Simulation summary

Crystal, Symmetry, Theory, Result, experimental value
TmAgF4, Cmcm, DFT-r2SCAN, volumetric mass density 7.75 g/cm^3, -
NaBiS2, C2/c, HSE06+D3, theoretical lowest direct bandgap 1.30 eV; volumetric mass density 5.49 g/cm^3; decomposition energy ΔEd (compound minus competing phases) 15 meV per atom, "NaBiS2 (alloy, Fm-3m): band gap 1.4 eV (nanostructure, optical absorption)"